Simulation summary

RbKPdTe₂ (Pmmn) / r2SCAN+rVV10 (remark: without LO-TO splitting) / highest zone-center phonon 197 cm⁻¹
NaLi3SiO4 (I4/m) / DFT (r2SCAN) (remark: without LO-TO splitting) / highest zone-center phonon 970 cm⁻¹
RbNa₃Mg₄F₁₂ (Cmcm) / DFT (PBEsol) (remark: without LO-TO splitting) / highest zone-center phonon 561 cm⁻¹
Tl₄Ta₂S₁₁ (P-1) / r2SCAN+rVV10 (remark: without LO-TO splitting) / highest zone-center phonon 507 cm⁻¹
gallium(III) sulfide (Ga₂S₃) (Imm2) / r2SCAN+rVV10 (remark: without LO-TO splitting) / highest zone-center phonon 407 cm⁻¹; vs experimental value: Ga2S3 (Cc): highest zone-centre phonon 407 cm⁻¹ (powder, Raman scattering)
β-sodium thiophosphate / r2SCAN+rVV10 (remark: without LO-TO splitting) / highest zone-center phonon 523 cm⁻¹; vs experimental value: Na3PS4 (P-421c): highest zone-centre phonon 570 cm⁻¹ (powder, 100 K, Raman)
LiIn4F5 (I4/m) / DFT (r2SCAN) (remark: without LO-TO splitting) / highest zone-center phonon 367 cm⁻¹
AgTiF₅ (Immm) / DFT (r2SCAN) (remark: without LO-TO splitting) / highest zone-center phonon 620 cm⁻¹
RbY(SeO₃)₂ (Pnma) / DFT (r2SCAN) (remark: without LO-TO splitting) / highest zone-center phonon 864 cm⁻¹
Cu3VO4 (Pmn21) / DFT (r2SCAN) (remark: without LO-TO splitting) / highest zone-center phonon 735 cm⁻¹
Ca₄MgSi₂N₆ (C2/m) / DFT (r2SCAN) (remark: without LO-TO splitting) / highest zone-center phonon 891 cm⁻¹
TiOF2 (P-6m2) / DFT (r2SCAN) (remark: without LO-TO splitting) / highest zone-center phonon 878 cm⁻¹
LiTe₂Cl₃ (C2/m) / r2SCAN+D4 (remark: without LO-TO splitting) / highest zone-center phonon 401 cm⁻¹
Li₃TlCl₆ (R3) / r2SCAN+rVV10 (remark: without LO-TO splitting) / highest zone-center phonon 293 cm⁻¹
cubic cesium lead bromide (Pm-3m) / r2SCAN+rVV10 (remark: without LO-TO splitting) / highest zone-center phonon 104 cm⁻¹
barium tantalum oxynitride (BaTaO₂N) (P4mm) / DFT (r2SCAN) (remark: without LO-TO splitting) / highest zone-center phonon 739 cm⁻¹